Experimentally, unstrained GaP0.2As0.8 (alloy, F-43m) has a band gap of 1.62 eV (300 K). When ordered GaP$_{0.2}$As$_{0.8}$ (#82) (at the lattice parameters of In$_{5}$PAs$_{4}$) is calculated with PBE0, the computed band-gap energy is 0.42 eV.
When HgF$_{2}$ (#62) (uniaxial [100] strain of +2%) is calculated with PET-OMAD-S+D3(BJ) (machine-learned potential), the min. optical phonon freq. at Γ (imag. as negative) is 36.97 cm⁻¹.
We ran PBEsol on Ag$_{2}$CdGeS$_{2}$Se$_{2}$ (#42) and found that its K$_{0}$ is 61 GPa.
When Eu$_{2}$O$_{2}$Se (#164) (uniaxial [11$\bar{2}$0] strain of -1%) is calculated with r2SCAN (remark: without LO-TO splitting), the top zone-centre optical mode is 405 cm⁻¹.
When GaIn$_{4}$As$_{3}$Bi$_{2}$ (#160) is calculated with HSEsol, the computed band-gap energy is 0.00 eV.
We ran HSE06 on La2CuAuZn4Sn2 (Amm2) and found that its computed band-gap energy is 0.00 eV.
We ran PET-OMat-S (machine-learned potential) on Y$_{2}$C$_{3}$N$_{6}$ (#12) and found that its formation energy from the elements is -0.90 eV/atom.
When LaNiCuZn (#160) is calculated with HSE06, the formation energy from the elements is -0.30 eV/atom.